DFT results

When GeSb3 (R-3m) is calculated with WC, the density of states within about 0.2 eV of the Fermi energy is 0.365 states/eV per atom.

We ran MS2 on Al2ScZn (F-43m) (using the Mg2ScZn cell parameters) (remark: doubtful) and found that its density of states within about 0.2 eV of the Fermi energy is 0.722 states/eV per atom and its mean magnitude of the group velocity on the Fermi surface is 6.176 10⁵ m/s.

When ZrSnSe2Te2 (P3m1) is calculated with DFT (LDA), the density of states within about 0.2 eV of the Fermi energy is 0.306 states/eV per atom.

When ordered AlP0.5As0.5 (R-3m) is calculated with r2SCAN-L, the density of states within about 0.2 eV of the Fermi energy is 0.303 states/eV per atom.

We ran hybrid DFT (HSE06) on ordered Lu3Al0.5Ga0.5N (Fm-3m) (using the Sc6AlGaN2 cell parameters) and found that its density of states within about 0.2 eV of the Fermi energy is 0.267 states/eV per atom.

We ran hybrid DFT (HSE06) on RbLiZnF6 (P312) ([0001] axis strained uniaxially by -1.5%) and found that its density of states within about 0.2 eV of the Fermi energy is 0.858 states/eV per atom.

When Ti3Au (P4/mmm) (using the Ti3Cu cell parameters) is calculated with DFT (r2SCAN), the density of states within about 0.2 eV of the Fermi energy is 0.887 states/eV per atom and the mean magnitude of the group velocity on the Fermi surface is 2.229 10⁵ m/s.

When SnGePb6 (P3m1) is calculated with DFT (r2SCAN), the density of states within about 0.2 eV of the Fermi energy is 0.241 states/eV per atom.

When LiCaZnF6 (P312) is calculated with vdW-DF-cx (remark: doubtful: a missing or small moment may come from starting with too little spin, or none), the density of states within about 0.2 eV of the Fermi energy is 1.075 states/eV per atom.

When Ti3VC2As2 (P3m1) (using the Ti3VC2Sb2 cell parameters) is calculated with DFT (r2SCAN), the density of states within about 0.2 eV of the Fermi energy is 0.486 states/eV per atom.

When Hf2GaGe3 (R-3m) is calculated with DFT (r2SCAN), the density of states within about 0.2 eV of the Fermi energy is 0.584 states/eV per atom, the free-carrier plasma energy averaged over all directions is 5.000 eV, the Drude plasma frequency for light polarized in the basal plane is 5.363 eV, the ħω_p,c is 4.177 eV, the direction-averaged ρλ is 11.81 10⁻¹⁶ Ω m² and the resistivity–mean free path product in the basal plane is 10.47 10⁻¹⁶ Ω m².

We ran WC on L12 TiCo3 (Pm-3m) ((110) biaxial strain, ε = -2.4%) (remark: doubtful: the cells may be in different spin or electronic states, so their differences needn't come from the stated change) and found that its density of states within about 0.2 eV of the Fermi energy is 1.360 states/eV per atom, its mean magnitude of the group velocity on the Fermi surface is 2.391 10⁵ m/s and its spin polarisation in the vicinity of the Fermi level is -23.23 %.

We ran LAK on Y2TiNbGe2 (P-4m2) (using the Sc2TiNbGe2 cell parameters) and found that its density of states within about 0.2 eV of the Fermi energy is 0.734 states/eV per atom and its highest spin magnetic moment among all atomic sites is 0.000 μB.

When HfWSe2Te2 (P3m1) is calculated with hybrid DFT (HSE06), the density of states within about 0.2 eV of the Fermi energy is 0.153 states/eV per atom.

We ran vdW-DF2 on IST (Immm) (P = 0.5 GPa) and found that its density of states within about 0.2 eV of the Fermi energy is 0.398 states/eV per atom.

When Mg2ScSn (P4/mmm) (P = 2 GPa) is calculated with DFT (r2SCAN), the density of states within about 0.2 eV of the Fermi energy is 0.344 states/eV per atom and the mean magnitude of the group velocity on the Fermi surface is 6.859 10⁵ m/s.

When NbRuIr (P63/mmc) is calculated with DFT (LDA), the density of states within about 0.2 eV of the Fermi energy is 0.619 states/eV per atom.

We ran DFT (LDA) on Ta4Pd5Pt (Cmmm) and found that its density of states within about 0.2 eV of the Fermi energy is 0.668 states/eV per atom.

We ran SCAN on PtPdNi2Si2 (P4mm) and found that its density of states within about 0.2 eV of the Fermi energy is 0.152 states/eV per atom.

We ran DFT-PBEsol on Al4N3P (P3m1) and found that its density of states within about 0.2 eV of the Fermi energy is 0.075 states/eV per atom, its Voigt–Reuss–Hill shear modulus is 74.30 GPa, its polycrystalline Young's modulus (Hill) is 191.5 GPa, its single-crystal elastic constant C11 is 255.6 GPa, its single-crystal elastic constant C12 is 93.57 GPa and its single-crystal elastic constant C13 is 95.56 GPa.

We ran hybrid DFT (HSE06) on Zr3Sn (Cmcm) and found that its density of states within about 0.2 eV of the Fermi energy is 0.513 states/eV per atom.

We ran hybrid DFT (HSE06) on SrGaN (P4/nmm) and found that its density of states within about 0.2 eV of the Fermi energy is 0.146 states/eV per atom.

When Ta4CN3 (P2/m) is calculated with hybrid DFT (HSE06), the density of states within about 0.2 eV of the Fermi energy is 0.250 states/eV per atom.

We ran DFT-PBEsol on nickel disilicide (Fm-3m) ((110) biaxial strain, ε = -2.25%) and found that its density of states within about 0.2 eV of the Fermi energy is 0.296 states/eV per atom, its mean magnitude of the group velocity on the Fermi surface is 6.305 10⁵ m/s, its free-carrier plasma energy averaged over all directions is 5.532 eV, its direction-averaged ρλ is 12.64 10⁻¹⁶ Ω m², its energy relative to the unstrained structure is 10.73 meV per atom and its mean in-plane stress σ∥ (positive = tensile) is -5.798 GPa. Measurements on unstrained NiSi2 (Fm-3m) find a plasma energy of 4.6 eV.

We ran DFT-PBEsol on SrAg (R-3m) and found that its density of states within about 0.2 eV of the Fermi energy is 0.597 states/eV per atom and its mean magnitude of the group velocity on the Fermi surface is 5.222 10⁵ m/s.

When SrNi2Ga3 (P6/mmm) is calculated with LAK, the density of states within about 0.2 eV of the Fermi energy is 0.708 states/eV per atom.

When Pt2PdZn4 (I4/mmm) is calculated with BEEF-vdW, the density of states within about 0.2 eV of the Fermi energy is 0.280 states/eV per atom.

We ran r2SCAN+D3(BJ) on SnVS4 (R3m) (using the SnMoS4 cell parameters) and found that its density of states within about 0.2 eV of the Fermi energy is 0.158 states/eV per atom, its spin polarisation in the vicinity of the Fermi level is 54.64 % and its highest spin magnetic moment among all atomic sites is 1.116 μB.

We ran DFT-PBEsol on Cu2HgGeTe2SSe (Cm) ([001] axis strained uniaxially by -1.2%) and found that its density of states within about 0.2 eV of the Fermi energy is 0.095 states/eV per atom, its energy relative to the unstrained structure is 0.709 meV per atom and its uniaxial stress (tension positive) is -0.779 GPa.

When TaMn4Ru (F-43m) is calculated with HISS, the density of states within about 0.2 eV of the Fermi energy is 0.450 states/eV per atom, the single-crystal elastic constant C11 is 152.7 GPa, the single-crystal elastic constant C12 is 321.2 GPa and the single-crystal elastic constant C44 is 145.0 GPa.

When HfZrV2Ge2 (I4mm) (on the lattice of HfZrNb2Ge2) is calculated with DFT (r2SCAN), the density of states within about 0.2 eV of the Fermi energy is 0.545 states/eV per atom.

When SrAu2In (R-3m) is calculated with DFT (r2SCAN), the density of states within about 0.2 eV of the Fermi energy is 0.428 states/eV per atom, the mean magnitude of the group velocity on the Fermi surface is 9.165 10⁵ m/s, the free-carrier plasma energy averaged over all directions is 6.430 eV, the Drude plasma frequency for light polarized in the basal plane is 7.308 eV, the ħω_p,c is 4.151 eV and the direction-averaged ρλ is 12.08 10⁻¹⁶ Ω m².